{"compound": "rhombohedral AlIn₃AsSb₃", "space_group": "R3m, #160", "method": "r²SCAN", "bulk modulus [GPa]": 50}
{"compound": "NbSiC2", "space_group": "P63mc", "method": "r²SCAN", "bulk modulus [GPa]": 201}
{"compound": "CdTiN2", "space_group": "R-3m", "method": "PET-OMat-S (machine-learned potential)", "bulk modulus [GPa]": 184}
{"compound": "hexagonal TaC", "space_group": "P6̄2m, #189", "system": "fixed TaN cell", "method": "DFT-LDA", "bulk modulus [GPa]": 365, "measured": "unstrained TaC (Fm-3m): bulk modulus 344 GPa (room-temperature experiment of Brown et al. 1966)"}
{"compound": "cubic Sc₃AuN", "space_group": "Pm3̄m, #221", "method": "PET-OMat-S (machine-learned potential)", "bulk modulus [GPa]": 111}
{"compound": "zinc-blende ZnS", "method": "r²SCAN", "bulk modulus [GPa]": 80, "measured": "bulk modulus 77.1 GPa"}
{"compound": "TaMoCo6", "space_group": "P4/mmm", "method": "SevenNet-0 (machine-learned potential)", "bulk modulus [GPa]": 241}
{"compound": "Cs2CdTe2O6", "space_group": "R-3m", "method": "SevenNet-0+D3(BJ) (machine-learned potential)", "bulk modulus [GPa]": 42}
{"compound": "hexagonal CdS", "space_group": "P6₃mc, #186", "system": "fixed CdSe cell", "method": "PET-OMAD-S (machine-learned potential)", "bulk modulus [GPa]": 32, "measured": "unstrained CdS (P63mc): bulk modulus 59 GPa"}
{"compound": "hexagonal WS₃", "space_group": "P6/mmm, #191", "method": "GGA-PBEsol", "bulk modulus [GPa]": 79}
{"compound": "hexagonal Ta₂NbN₃", "space_group": "P6̄, #174", "method": "GGA-PBE", "bulk modulus [GPa]": 294}
{"compound": "tetragonal CaBi₂O₆", "space_group": "P4₂/mnm, #136", "method": "MACE-MPA-0 (machine-learned potential)", "bulk modulus [GPa]": 95}